Q: What does r²SCAN give for monoclinic KAlSeTe in P2_1, #4?
A: The density is 3.508 g cm⁻³, the mean nearest-neighbor separation is 2.669 Å, the unit-cell edge length a is 7.461 Å, the unit-cell parameter b is 7.379 Å, the lattice parameter c is 9.392 Å and the ∠(a, c) of the conventional cell is 93.33 degrees.

Q: What does HSE06 give for trigonal Pb5SnSe6 in P-3m1, #164 (+2% biaxial strain in the (11-20) plane)?
A: The strain perpendicular to the (11-20) plane is -1.385 %.

Task: estimate the LDA result for monoclinic Ge5C7 in Cm, #8 (-3.6% biaxial strain in the (001) plane, other dimensions held).
Answer: density of states within about 0.4 eV of the Fermi energy 0.162 states/eV per atom and direction-averaged in-plane stress σip (positive for tension) -19.77 GPa

Task: estimate the SCAN result for monoclinic Zr2Ta2NbFe in C2/m, #12 (remark: doubtful: the average over energy may be far from the value at the Fermi level itself, and can even change the other way).
Answer: density of states within about 0.2 eV of the Fermi energy 0.833 states/eV per atom

Task: estimate the r2SCAN+D3(BJ) result for monoclinic WMoSSe3 in P2_1/m, #11 (at 1.5 GPa).
Answer: longest Mo–X distance (X = first-shell neighbor) 2.529 Å and volume strain εV -2.963 %

Q: What does r²SCAN give for orthorhombic Li2ScInS4 in P222_1, #17?
A: The atomic volume is 22.8 A^3/atom.

Task: estimate the PBEsol result for trigonal TaWNbC3 in P3m1, #156.
Answer: atomic volume 10.7 A^3/atom

Task: estimate the BEEF-vdW result for tetragonal PbCuAsS4 in I-4, #82 (I-4 order with 33% unlike pairs).
Answer: density of states within about 0.4 eV of the Fermi energy 0.492 states/eV per atom

Q: What does LDA give for cubic Ba2SrMoO6 in Fm-3m, #225 (remark: doubtful)?
A: The harmonic mean of the directional hole effective masses is 1.738 mₑ.

Q: What does rVV10 give for C20H17N3O3 in P1?
A: The unit-cell edge length a is 5.458 Å, the unit-cell parameter b is 8.869 Å, the lattice parameter c is 9.294 Å, the density is 1.408 g cm⁻³, the mean nearest-neighbor separation is 1.147 Å and the minimum distance from H to its nearest neighbors is 1.064 Å.
In experiments on C20H17N3O3 (P1), a = 5.707, b = 8.886, c = 9.503 Å (single crystal, 293 K, single-crystal X-ray diffraction, on the paper's own axes).

Task: estimate the rev-vdW-DF2 result for InZnI3 in C2/m.
Answer: formation energy from the elements -0.78 eV/atom

Task: estimate the r2SCAN+D3(BJ) result for trigonal TiW2S8 in P-3m1, #164.
Answer: harmonic mean of the directional hole effective masses 0.749 mₑ

Task: estimate the r2SCAN+rVV10 result for rhombohedral MnSe2 in R-3m, #166 (on the lattice of MnS2).
Answer: total magnetic moment per atom 0.98 μB/atom
As measured, MnSe2 (P-3m1) has a saturation moment per atom of 1.3 μB (monolayer, film, approximate, MBE-grown on GaSe-seeded GaAs).

Task: estimate the DSH result for orthorhombic C14H8N2Se3 in Pca2_1, #29 (at 2 GPa) (remark: doubtful: differences from other cells or methods may come from unequal k-meshes, smearings or other settings).
Answer: calculated lowest direct bandgap 2.449 eV

Q: What does r²SCAN give for Zr4V2Ge5 in Ibam?
A: The density is 7.254 g cm⁻³, the mean nearest-neighbor separation is 2.620 Å, the unit-cell edge length a is 8.250 Å, the unit-cell parameter b is 17.35 Å, the lattice parameter c is 5.308 Å and the average distance from the Zr site to its first coordination shell is 2.990 Å.

Task: estimate the r²SCAN result for rhombohedral ZnInSbTe in R3m, #160.
Answer: harmonic mean of the directional hole effective masses 0.114 mₑ